{"compound": "Co3Pd", "space_group": "P-3m1", "method": "PET-OMat-S (machine-learned potential)", "V/N [Å3/atom]": 12.2}
{"compound": "Mg3SeTe2", "space_group": "P-3m1", "method": "PET-OMat-S (machine-learned potential)", "V/N [Å3/atom]": 24.7}
{"compound": "cubic double perovskite Ba2CaOsO6", "system": "P = 3 GPa", "expt.": "Ba2CaOsO6 (Fm-3m) at ambient pressure: volume 14.60 Å³/atom (diffraction)", "method": "DFT (PBE)", "V/N [Å3/atom]": 14.7}
{"compound": "orthorhombic PbCl2", "expt.": "volume 25.91 Å³/atom (diffraction)", "method": "r²SCAN+SOC", "V/N [Å3/atom]": 26.8}
{"compound": "rock-salt CaSe", "method": "MS2", "V/N [Å3/atom]": 26.3}
{"compound": "GaZnInO4", "space_group": "R3m", "method": "DFT-LDA", "V/N [Å3/atom]": 11.4}
{"compound": "ordered Sc0.5Ga0.5N", "space_group": "P3m1", "system": "+3% (11-20) biaxial strain", "method": "PET-OMAD-S (machine-learned potential)", "V/N [Å3/atom]": 13.2}
{"compound": "In4Al2Sb3As3", "space_group": "Pmm2", "method": "DFT (PBEsol)", "V/N [Å3/atom]": 29.4}
{"compound": "NbWSe2Te2", "space_group": "P-6m2", "method": "rev-vdW-DF2", "V/N [Å3/atom]": 23.5}
{"compound": "ZnSiN2", "space_group": "P3m1", "system": "-1% uniaxial deformation along [0001]", "method": "PET-OMAD-S (machine-learned potential)", "V/N [Å3/atom]": 10.4}
{"compound": "Al4ZrC4", "space_group": "P-3m1", "system": "-1% uniaxial deformation along [1-100]", "method": "DFT (PBE)", "V/N [Å3/atom]": 11.9}
{"compound": "4H-Ge", "space_group": "P63/mmc", "system": "+0.75% (0001) biaxial strain", "expt.": "unstrained Ge (Fd-3m): volume 22.64 Å³/atom (298 K, diffraction)", "method": "DFT-LDA", "V/N [Å3/atom]": 22.1}
{"compound": "ZnAl2O4 spinel", "space_group": "Fd-3m", "system": "-1.5% biaxial strain in the (001) plane", "expt.": "unstrained ZnAl2O4 (Fd-3m): volume 9.46 Å³/atom (diffraction)", "method": "DFT (PBE)", "V/N [Å3/atom]": 9.6}
{"compound": "CuZnO2", "space_group": "P-4m2", "method": "revPBE", "V/N [Å3/atom]": 12.4}
{"compound": "La3GdO6", "space_group": "P3m1", "method": "MACE-MPA-0 (machine-learned potential)", "V/N [Å3/atom]": 16.0}
{"compound": "Hg5S2Se2Te", "space_group": "C222", "method": "DFT (PBEsol)", "V/N [Å3/atom]": 28.6}
{"compound": "KInP2S7", "space_group": "C2", "expt.": "volume 24.74 Å³/atom (diffraction)", "method": "MACE-MPA-0 (machine-learned potential)", "V/N [Å3/atom]": 26.5}
{"compound": "Ni2PdIn3", "space_group": "Cmmm", "method": "CHGNet 0.3.0 (machine-learned potential)", "V/N [Å3/atom]": 18.7}
{"compound": "CoCl2", "space_group": "P-3m1", "expt.": "CoCl2 (R-3m): volume 21.09 Å³/atom (diffraction)", "method": "r²SCAN+rVV10", "V/N [Å3/atom]": 20.5}
{"compound": "Fe2CoNi", "space_group": "P4/mmm", "method": "DFT-LDA", "V/N [Å3/atom]": 10.6}
{"compound": "B1 ScN", "system": "P = 20 GPa", "expt.": "ScN (Fm-3m) at ambient pressure: volume 11.39 Å³/atom (diffraction)", "method": "DFT (PBEsol)", "V/N [Å3/atom]": 10.3}
{"compound": "BiTe", "space_group": "Fm-3m", "system": "+1% (110) biaxial strain", "expt.": "unstrained BiTe (Fm-3m): volume 33.85 Å³/atom (diffraction)", "method": "PET-OMAD-S (machine-learned potential)", "V/N [Å3/atom]": 32.7}
{"compound": "Au7Cu", "space_group": "C2/m", "system": "+1% biaxial strain in the (100) plane", "method": "EAM (force field)", "V/N [Å3/atom]": 16.1}
{"compound": "Fe4Co8Ga3Si", "space_group": "R-3m", "method": "DFT (PBE)", "V/N [Å3/atom]": 11.6}
{"compound": "Ni4AgZn5", "space_group": "P4/mmm", "system": "+1.5% uniaxial deformation along [110]", "method": "DFT (PBE)", "V/N [Å3/atom]": 12.9}
{"compound": "MgSn2CdS4", "space_group": "Cmmm", "method": "PET-OMAD-S (machine-learned potential)", "V/N [Å3/atom]": 21.2}
{"compound": "HfVO4", "space_group": "R-3m", "method": "DFT (PBEsol)", "V/N [Å3/atom]": 9.7}
{"compound": "cubic Li3Bi", "method": "DFT (PBE)", "V/N [Å3/atom]": 18.9}
{"compound": "TaMoS3Se", "space_group": "P3m1", "method": "DFT-LDA", "V/N [Å3/atom]": 18.2}
{"compound": "VTi3Si2Ge2", "space_group": "Pm", "system": "-2.4% (010) biaxial strain", "method": "SevenNet-0 (machine-learned potential)", "V/N [Å3/atom]": 14.7}
{"compound": "SrPd5", "space_group": "P6/mmm", "expt.": "volume 18.37 Å³/atom (diffraction)", "method": "PET-OMAD-S (machine-learned potential)", "V/N [Å3/atom]": 18.1}
{"compound": "rhombohedral BaTiO3", "expt.": "volume 12.84 Å³/atom (diffraction)", "method": "DFT (PBE)", "V/N [Å3/atom]": 13.5}